Calculated properties

Calculations on Ga5Sn3 (P4/mmm) with PET-OMAD-S (machine-learned potential) (remark: without LO-TO splitting) yield a highest Γ-point phonon frequency of 130 cm^-1.

Calculations on Al8Ge (I4/mmm) with r²SCAN yield a volume of 16.1 Å3/atom.

In experiments on unstrained ZrO2 (monoclinic, P21/c), the smallest direct gap is 5.3 eV (electron energy loss spectroscopy). Calculations on monoclinic ZrO2 (P21/c) (+4.5% shear strain between [010] and [100]) with HSE06 yield a calculated direct band gap of 5.343 eV, an E(ε) − E(0) of 9.739 meV/atom and a τ_shear of 5.874 GPa.

Calculations on NpBr4 (I41/amd) (under biaxial strain of +2.25% in the (100) plane) with r²SCAN yield a calculated VBM–CBM gap of 0.51 eV.

Calculations on CsKRhF6 (P3m1) with r²SCAN yield a calculated VBM–CBM gap of 0.41 eV.

Calculations on 9R-BaRuO3 (R-3m) (under biaxial strain of +2% in the (0001) plane) with r²SCAN yield a lattice strain Δd/d0 of the (0001) planes of -1.131 %.

In the lab, GaAs0.75Sb0.25 (alloy, F-43m) shows a band gap of 1.08 eV (film, 300 K, photoemission). With rev-vdW-DF2, we obtain for Ga4SbAs3 (Cm) (+1.5% strain applied along the [001] axis) a calculated VBM–CBM gap of 0.00 eV.

Calculations on CoPtPd2 (Pmmm) with r²SCAN yield a softest optical mode frequency at q = 0 (negative if unstable) of 71.97 cm^-1.